C15 TaV2 in Fd-3m, +1.6% uniaxial strain along [111], other dimensions held by DFT-PBEsol → near-Fermi-level density of states (DOS, window half-width ≈ 0.2 eV) 1.308 states/eV per atom, strain energy 2.698 meV/atom, uniaxial stress (tension positive) 3.937 GPa
BaAl2ZrO6 in R32 by DFT (LDA) → theoretical electronic band gap 3.0 eV
ordered Sc0.5In0.5N in Pmn2_1, #31, ε_[001] = +0.8%, uniaxial by DFT-PBEsol → directionally averaged hole effective mass (harmonic mean) 1.077 m₀, strain energy 0.201 meV/atom, uniaxial stress (tension positive) 0.584 GPa
Hf4AlGeC2 in P-6m2, on the lattice of Ti4AlGeC2 by DFT (LDA) → theoretical electronic band gap 0.0 eV
fluorite-type tin dioxide in Fm-3m, #225 by DFT (r2SCAN) → theoretical electronic band gap 0.8 eV; vs experiment: SnO2 (rutile, P42/mnm): band gap = 3.5 eV
Si4CGe3 in Amm2, #38 by DFT (r2SCAN) (remark: doubtful) → near-Fermi-level density of states (DOS, window half-width ≈ 0.2 eV) 0.097 states/eV per atom
GaP (gallium phosphide) by DFT-PBEsol → atomic volume 20 Å3/atom; vs experiment: volume = 20.24 Å³/atom (diffraction)
YSc2N3 in I4/mmm, #139 by PW91 → G_VRH 134.1 GPa, Young's modulus (Voigt–Reuss–Hill average) 320.1 GPa, elastic stiffness c11 358.3 GPa, elastic stiffness c12 69.29 GPa, elastic stiffness c13 92.54 GPa, elastic stiffness c33 341.2 GPa